At the optB88-vdW level, a freestanding sheet of MoSeTe (space group P$\bar{3}$m1) (3 ML) (remark: doubtful) shows an E$_{vac}$ − E$_{CBM}$ of 3.08 eV.
According to LDA, the (100) facet of scandium aluminate (ScAlO$_3$) (space group C2/m) (film 10.6 angstroms in thickness) has an E$_{vac}$ − E$_{CBM}$ of 4.92 eV.
According to r2SCAN, the (010) facet of ordered ZnS$_{0.4}$Se$_{0.4}$Te$_{0.2}$ (space group Imm2) (film 8.0 angstroms in thickness) has an E$_{vac}$ − E$_{CBM}$ of 3.42 eV.
According to vdW-DF-C09, a freestanding sheet of Zr$_2$TiSnS$_8$ has an E$_{vac}$ − E$_{CBM}$ of 5.61 eV.
At the BLYP level, the (11$\bar{2}$0) facet of Ga$_3$PAsSb (space group P3m1) (film 8.1 angstroms in thickness) shows an E$_{vac}$ − E$_{CBM}$ of 3.49 eV.
According to PBEsol, the (100) facet of SnGe$_4$Si (space group Imm2) (8.2 Å thick hydrogen-passivated film) has an E$_{vac}$ − E$_{CBM}$ of 3.72 eV.
At the HSE06@PBE level, the (11$\bar{2}$0) facet of ordered Cd$_{0.5}$Zn$_{0.5}$Se$_{0.5}$Te$_{0.5}$ (space group P3m1) (film 4.4 angstroms in thickness) shows an E$_{vac}$ − E$_{CBM}$ of 3.25 eV.
At the PBEsol level, the (11$\bar{2}$0) facet of In$_2$CS (space group P3m1) (film 3.8 angstroms in thickness) shows an E$_{vac}$ − E$_{CBM}$ of 4.08 eV.
At the BLYP+D3(BJ) level, a Ga$_{\mathrm{Cd}}$ center in a sheet of cadmium iodide (CdI$_2$) (substitution level 1/12) shows an E$_{vac}$ − E$_{CBM}$ of 4.96 eV.
At the HSE06@PBE level, a freestanding sheet of Sb$_2$AsClBr$_2$ (space group Pmn2$_1$) (2 ML) (remark: doubtful: the cells may differ in a second way, such as a distortion that only some of them made, so their differences needn't come from the stated change) shows an E$_{vac}$ − E$_{CBM}$ of 4.19 eV.
At the PBE+D3 level, a freestanding sheet of In$_4$AlGaSe$_6$ (remark: doubtful) shows an E$_{vac}$ − E$_{CBM}$ of 3.92 eV.
According to LDA, a freestanding sheet of scandium(III) telluride (Sc$_2$Te$_3$) (space group R$\bar{3}$m) (3 ML) has an E$_{vac}$ − E$_{CBM}$ of 5.16 eV.
According to HSE06@PBE, the (0001) facet of hexagonal yttrium oxide (space group P$\bar{3}$m1) (film 11.8 angstroms in thickness) has an E$_{vac}$ − E$_{CBM}$ of 1.82 eV. As measured, Y2O3 (Ia-3) has an electron affinity of 1.84 eV.
At the vdW-DF-cx level, the (100) facet of ordered Sn$_{0.5}$Ge$_{0.5}$O$_2$ (space group Cmmm) (film 13.1 angstroms in thickness) shows an E$_{vac}$ − E$_{CBM}$ of 7.33 eV.
According to HSE06, the (11$\bar{2}$0) facet of Ga$_2$AlAs$_3$ (space group P3m1) (film 4.0 angstroms in thickness) has an E$_{vac}$ − E$_{CBM}$ of 3.42 eV.
According to PBEsol, the (10$\bar{1}$0) facet of w-indium nitride (film 9.3 angstroms in thickness) has an E$_{vac}$ − E$_{CBM}$ of 4.77 eV. In the lab, InN (P63mc) shows an electron affinity of 5.8 eV (approximate value).
At the PBE level, the (11$\bar{2}$0) facet of ferroelectric lithium tantalate (space group R3c) (film 7.7 angstroms in thickness) shows an E$_{vac}$ − E$_{CBM}$ of 3.86 eV.
According to PBE, the (110) facet of cubic cadmium sulfide (space group F$\bar{4}$3m) (film 12.6 angstroms in thickness) has an E$_{vac}$ − E$_{CBM}$ of 4.52 eV. Experiment gives CdS (P63mc) an electron affinity of 4.5 eV.
According to HSE06@PBE, the (100) facet of anatase-type zirconia (film 4.0 angstroms in thickness) has an E$_{vac}$ − E$_{CBM}$ of 2.36 eV. Experiment gives ZrO2 (phase not stated) an electron affinity of 2.4 eV.
At the PBE level, the (010) facet of ordered Sn$_{0.5}$Si$_{0.5}$O$_2$ (space group Cmmm) (film 6.4 angstroms in thickness) shows an E$_{vac}$ − E$_{CBM}$ of 5.83 eV.
According to r2SCAN, a freestanding sheet of YLuCl$_6$ has an E$_{vac}$ − E$_{CBM}$ of 2.96 eV.
At the LDA level, a freestanding sheet of alpha-germanium selenide (space group Pnma) (1 monolayer) shows an E$_{vac}$ − E$_{CBM}$ of 3.56 eV. When GeSe (Pnma) is measured, the electron affinity is 4.27 eV (ionisation energy less the band gap).
According to r2SCAN+rVV10, a freestanding sheet of BiSbTe$_3$ (space group R3m) (2 ML) (remark: doubtful) has an E$_{vac}$ − E$_{CBM}$ of 4.26 eV.
At the PBEsol level, the (11$\bar{2}$0) facet of Al$_2$B$_3$As$_5$ (space group R3m) (film 5.4 angstroms in thickness) shows an E$_{vac}$ − E$_{CBM}$ of 4.47 eV.
At the rSCAN level, the (010) facet of ordered Cd$_{0.75}$Zn$_{0.25}$Se (space group Cm) (film 8.4 angstroms in thickness) shows an E$_{vac}$ − E$_{CBM}$ of 4.07 eV.
At the PBE+rVV10L level, the (110) facet of zinc-blende gallium antimonide (space group F$\bar{4}$3m) (film 4.4 angstroms in thickness) shows an E$_{vac}$ − E$_{CBM}$ of 3.94 eV. Measurements on the (110) surface of GaSb (F-43m) find an electron affinity of 4.06 eV (single crystal, (110) face, photoelectric threshold minus gap).
According to PBEsol, the (010) facet of SnGeSb$_2$Te$_5$ (space group Cm) (film 12.2 angstroms in thickness) has an E$_{vac}$ − E$_{CBM}$ of 4.08 eV.
At the HSE06@PBE level, a freestanding sheet of antimony selenide (Sb$_2$Se$_3$) (space group Pnma) (1 monolayer) shows an E$_{vac}$ − E$_{CBM}$ of 4.12 eV. As measured, Sb2Se3 (Pnma) has an electron affinity of 4.15 eV.
According to PBE, the (100) facet of SnSi$_2$Ge$_3$ (space group I$\bar{4}$m2) (4.0 Å thick hydrogen-passivated film) has an E$_{vac}$ − E$_{CBM}$ of 3.28 eV.
At the HSE06@PBE level, a sheet of BiSbSeTe2 (remark: doubtful) shows an E$_{vac}$ − E$_{CBM}$ of 4.65 eV.
According to r2SCAN, a freestanding sheet of HfSSe (space group P3m1) (1 monolayer) (remark: doubtful) has an E$_{vac}$ − E$_{CBM}$ of 5.03 eV.
According to PBEsol, a (10-10) film of Al6C3SeS2 (about 10 Å thick ({11-20} on the underlying hexagonal axes), with In for the outermost Al) has an E$_{vac}$ − E$_{CBM}$ of 3.66 eV.